Calculated properties

Calculations on wurtzite aluminium nitride with PBEsol yield a CBM effective mass of 0.30 m0.

Calculations on zinc-blende carborundum ((110) plane strained biaxially by +2%) with LDA yield a CBM effective mass of 0.30 m0. Experimentally, unstrained SiC (zincblende, F-43m) has an electron mass of 0.31 m_e.

With PBE+D3(BJ), we obtain for B1 table salt a CBM effective mass of 0.40 m0.

Calculations on antifluorite dipotassium telluride ((001) plane strained biaxially by +2%) with LDA yield a CBM effective mass of 0.28 m0.

Calculations on rhombohedral HfSiC₂ (space group R3m) ((0001)-plane biaxial strain: +2.4%, cell clamped out of plane) with PBE (remark: doubtful) yield a CBM effective mass of 0.68 m0.

Calculations on cubic Zn₃CdO₄ (space group P4̄3m) (in the MgZn₃O₄ lattice) with PBE+D3(BJ) yield a CBM effective mass of 0.11 m0.

With PBE, we obtain for B1 lithium hydride a CBM effective mass of 0.29 m0.

Calculations on cubic boron monophosphide (under 20 GPa) with PBE+D3 yield a CBM effective mass of 0.32 m0. Experiment gives BP (zincblende, F-43m) at ambient pressure an electron mass of 0.67 m_e (300 K).

With r2SCAN, we obtain for zinc-blende GaP (space group F-43m) (at 0.5 GPa) a CBM effective mass of 0.30 m0. Experimentally, GaP (F-43m) at ambient pressure has an electron mass of 0.35 m_e (298 K).

With LDA, we obtain for zinc-blende SiGe (space group F4̄3m) (under 1.5 GPa) a CBM effective mass of 0.26 m0.

Calculations on InAlP2 (space group P-4m2) (+2.4% biaxial strain in the (100) plane) with PBE yield a CBM effective mass of 0.14 m0.

Calculations on tetragonal B₂NP (space group P4̄m2) ((001) plane strained biaxially by -0.5%) with LDA (remark: doubtful) yield a CBM effective mass of 0.32 m0.

With PBEsol, we obtain for cassiterite (stannic oxide) a CBM effective mass of 0.18 m0. Experimentally, SnO2 (P42/mnm) has an electron mass of 0.3 m_e (density-of-states).

With PBEsol, we obtain for BeHgZnTe3 (space group P3m1) a CBM effective mass of 0.06 m0.

With PBEsol, we obtain for 2H-zinc(II) sulfide ((0001) plane strained biaxially by +2%) a CBM effective mass of 0.17 m0. In the lab, unstrained ZnS (P63mc) shows an electron mass of 0.28 m_e (experimental value quoted from Madelung's 1992 compilation).

With PBEsol, we obtain for spinel CdAl2S4 (space group Fd-3m) a CBM effective mass of 0.34 m0.